{"compound": "moschelite (mercurous iodide)", "space_group": "I4/mmm", "method": "r2SCAN+D3(BJ)", "a-axis lattice constant [angstrom]": 4.939, "c-axis lattice parameter [angstrom]": 11.77, "density ρ [g cm⁻³]": 7.576, "average distance from each atom to its closest neighbor [angstrom]": 2.696, "minimum nearest-neighbour distance for Hg [angstrom]": 2.626, "expt.": "a = 4.933, c = 11.633 Å (diffraction), density 7.7 g/cm³ (tetragonal)"}
{"compound": "ordered Hf₀.₂₅Zr₀.₇₅O₂", "space_group": "I4̄2m", "system": "under biaxial strain of -1.2% in the (001) plane", "method": "PBE0", "computed minimum direct energy gap [eV]": 6.736}
{"compound": "rutile germanium dioxide", "system": "under biaxial strain of +1% in the (001) plane", "method": "AM05", "computed band gap [eV]": 0.84, "expt.": "unstrained GeO2 (rutile, P42/mnm): band gap 4.68 eV"}
{"compound": "ordered Hf₀.₈Ti₀.₂Si", "space_group": "Immm", "method": "WC", "computed band gap [eV]": 0.00}